First-principles data

1. orthorhombic MnFePtPd [Pmmm, No. 47]: MACE-MPA-0 (machine-learned potential) (remark: not the ground state) average volume per atom 14 A^3/atom
2. CrTiNbN3 [P-3m1], P-3m1 order with 33% unlike pairs: PBE (remark: doubtful: it includes the strain energy of another functional's geometry) E − E(P3m1 ordering) -0.894 meV atom⁻¹
3. hexagonal close-packed Nb: RPBE calculated bandgap 0.0 eV [expt.: Nb (Im-3m): band gap 0 eV (a metal, no gap)]
4. rhombohedral CaAl₂SnO₆ [R32, No. 155], under 5 GPa: vdW-DF-cx average electron effective mass 0.32 m₀
5. monoclinic Ta₃VO₁₀ [Pm, No. 6], -1.6% biaxial strain parallel to (001): PBEsol average volume per atom 13 A^3/atom
6. wurtzite LiF [P6₃mc, No. 186], +2% biaxial strain parallel to (0001): PBEsol low-frequency dielectric constant 5 [expt.: unstrained LiF (Fm-3m): static permittivity 9.27 (293 K, at 1 MHz)]
7. Ru4GeSi3 [R3], +1.5% biaxial strain in the (0001) plane, other dimensions held: PBEsol strain-induced change in total energy 9.300 meV atom⁻¹, mean in-plane normal stress in the tension-positive convention 7.231 GPa
8. 1T-PdSe₂ [P3̄m1, No. 164]: LDA average volume per atom 19 A^3/atom [expt.: PdSe2 (Pbca): volume 21.20 Å³/atom (diffraction)]
9. orthorhombic MoW₂Se₉ [Cmmm, No. 65]: PET-MAD-S 1.6 (machine-learned potential) average volume per atom 31 A^3/atom
10. rhombohedral ordered Ba₀.₅Sr₀.₅O [R3̄m, No. 166]: PBEsol calculated minimum direct band gap 2.472 eV
11. rhombohedral ordered Sc₀.₆In₀.₄N [R3̄m, No. 166]: PET-MAD-S 1.6 (machine-learned potential) formation energy -1.3 eV per atom
12. antifluorite Rb2S [Fm-3m], at 1.5 GPa: HSE06@PBE calculated bandgap 3.0 eV